First-principles data

corundum-type In2O3 (R-3c)
functional: DFT-LDA
volume: 13 Å^3/atom
lab value: volume 12.61 Å³/atom (diffraction)

CoV2 (Fm-3m)
functional: PET-OMat-S (machine-learned potential)
remark: doubtful: the cell is unstable against strain in DFT
single-crystal elastic constant C11: 201.3 GPa
single-crystal elastic constant C12: 148.9 GPa
single-crystal elastic constant C44: -10.27 GPa

MgTl$_2$As$_2$ (R$\bar{3}$m)
functional: PBEsol+D3(BJ)
volume: 25 Å^3/atom

Ba$_2$CaFeO$_4$ (Pmmm)
functional: SevenNet-0 (machine-learned potential)
G$_{VRH}$: 37.31 GPa
Hill-averaged Young's modulus: 95.04 GPa